We ran r2SCAN meta-GGA on N3Nb2Ta (P-6m2, No. 187) and found that its density of electronic states g(E) within roughly 0.2 eV on either side of the Fermi level is 0.065 states/eV per atom.
When Cu3S2Se (P-6m2) (-2.4% uniaxial strain along [0001]) is calculated with rev-vdW-DF2, the calculated band-gap energy is 0.00 eV.
When AlGa3P4 (P-43m, No. 215) is calculated with r2SCAN meta-GGA, the lowest Γ-point phonon frequency excluding acoustic modes (imaginary reported as negative) is 107.1 cm⁻¹.
We ran MACE-MPA-0 (machine-learned potential) on MnSe3Sn (R3, No. 146) (remark: without LO-TO splitting) and found that its top zone-centre optical mode is 192 cm⁻¹.
We ran r2SCAN meta-GGA on GePd6Si2 (P-6, No. 174) (-1% uniaxial strain along [0001]) and found that its mean atomic volume is 14.4 A^3/atom.
When TiN (Fm-3m) (on the lattice of HfN) is calculated with DFT (PBE), the bulk modulus B is 103 GPa. Experiment gives unstrained TiN (rock-salt, Fm-3m) a bulk modulus of 318 GPa.
When Co2FePd (P4mm, No. 99) (+3.6% biaxial strain in the (110) plane, other dimensions held) is calculated with PET-OMat-S (machine-learned potential), the energy relative to the unstrained structure is 34.21 meV/atom and the avg. in-plane stress (+ = tension) is 11.54 GPa.
We ran DFT (PBE) on Fe2H2HfTi (Amm2, No. 38) (-1.6% biaxial strain in the (001) plane) and found that its first-shell Hf bond distance (max.) is 2.365 Å and its ε_⊥ (normal to the (001) plane) is 1.545 %.
We ran r2SCAN meta-GGA on LaScO3 (lanthanum scandate) (C2/m, No. 12) and found that its calculated direct gap E_g,dir is 3.579 eV. Measurements on LaScO3 (Pnma) find a band gap of 6.0 eV (onset of optical conductivity).
When HI2Na3 (P4/mmm, No. 123) is calculated with GW (G0W0@PBE), the calculated band-gap energy is 5.69 eV.
We ran DFT (PBE) on AuBiPd2 (Fm-3m, No. 225) and found that its calculated band-gap energy is 0.00 eV.
When Nb2ReS8W (Pmm2, No. 25) is calculated with MACE-MPA-0 (machine-learned potential) (remark: doubtful: it includes the strain energy of another functional's geometry), the ΔE_f is -0.83 eV per atom.
When Cd3Co2Er (Cmcm, No. 63) is calculated with DFT (PBE), the ΔE_f is 0.01 eV per atom.
We ran HSE06@PBE on cubic sodium thioantimonate (+6.75% shear strain between [001] and [110]) and found that its calculated direct gap E_g,dir is 2.956 eV.
We ran SevenNet-l3i5 (machine-learned potential) on GaAlSb2 (R3m) and found that its mean atomic volume is 30.0 A^3/atom.
We ran r2SCAN meta-GGA on Ag3P7Sn (P2_1/m, No. 11) and found that its calculated direct gap E_g,dir is 0.885 eV.
We ran r2SCAN meta-GGA on AlCuO6Ti2 (R3, No. 146) (remark: doubtful) and found that its static ε_r is 26.2.
We ran PET-OMat-S (machine-learned potential) on Ge2NiPd (Pmn2_1, No. 31) (-0.75% biaxial strain in the (001) plane) and found that its energy relative to the unstrained structure is 0.858 meV/atom and its avg. in-plane stress (+ = tension) is -1.214 GPa.
When Ca2F6Pb (P-3m1, No. 164) is calculated with HSE06 hybrid DFT, the calculated direct gap E_g,dir is 6.405 eV.
We ran PBE+D3(BJ) on S4TaV (P-6m2, No. 187) and found that its ΔE_f is -1.06 eV per atom.
When D023 Pd3Tl (+1.5% biaxial strain in the (110) plane) is calculated with DFT-LDA, the calculated band-gap energy is 0.00 eV.
When α-bismuth fluoride is calculated with revPBE+D3, the mean atomic volume is 12.3 A^3/atom. Experimentally, it has a volume of 12.10 Å³/atom (295 K, diffraction).
When GaAlP2 (P-4m2) (+1.5% biaxial strain in the (001) plane) is calculated with GFN1-xTB (tight binding), the lowest Γ-point phonon frequency excluding acoustic modes (imaginary reported as negative) is 83.97 cm⁻¹.
When As2Cu4LiP (P4/mmm, No. 123) is calculated with PET-OMAD-S (machine-learned potential), the polycrystalline shear modulus in the Voigt-Reuss-Hill approximation is 14.05 GPa, the isotropic Young's modulus in the Voigt–Reuss–Hill (VRH) scheme is 38.78 GPa, the C11 is 75.22 GPa, the C12 is 33.79 GPa, the C13 is 40.15 GPa and the C33 is 122.0 GPa.
We ran optB88-vdW on Mo4W3 (R-3m, No. 166) and found that its mean atomic volume is 16.4 A^3/atom.
When BiFeTa2O8 (Cm) is calculated with PET-OMat-S (machine-learned potential), the polycrystalline shear modulus in the Voigt-Reuss-Hill approximation is 64.20 GPa and the isotropic Young's modulus in the Voigt–Reuss–Hill (VRH) scheme is 170.5 GPa.
We ran MACE-MPA-0 (machine-learned potential) on CoFe7 (P-6m2, No. 187) and found that its C44 is 28.16 GPa, its ν_H is 0.163, its polycrystalline P-wave velocity is 2.942 km/s, its aggregate shear-wave velocity V_S is 1.867 km/s and its Debye characteristic temperature from elastic data is 274.3 K.
We ran DFT (PBEsol) on Al2As3GaInP (Pm, No. 6) (+0.5% biaxial strain in the (001) plane) and found that its energy relative to the unstrained structure is 0.365 meV/atom.
We ran r2SCAN meta-GGA on Cs2PtBr3F3 (Fmm2) (remark: doubtful) and found that its a-axis length is 9.457 Å.
When Cd4SeTe3 (R3m, No. 160) (+1% biaxial strain in the (10-10) plane) is calculated with DFT (PBEsol), the a-axis length is 4.500 Å, the unit-cell parameter c is 44.69 Å, the mass density is 5.735 g/cm3, the average nearest-neighbour interatomic distance is 2.750 Å, the shortest bond length from Cd to its first coordination sphere is 2.650 Å and the first-shell Cd bond distance (max.) is 2.829 Å.
When Ag3In2Zr3 (Pmm2, No. 25) is calculated with PET-OMat-S (machine-learned potential) (remark: doubtful: it relaxed to a cell whose proportions differ from the given one's by over 8%), the mean atomic volume is 21.1 A^3/atom.
We ran HSEsol on CsScMo2O8 (cesium scandium molybdate) (P-3m1, No. 164) (+0.5% uniaxial strain along [1-100]) and found that its calculated band-gap energy is 5.07 eV.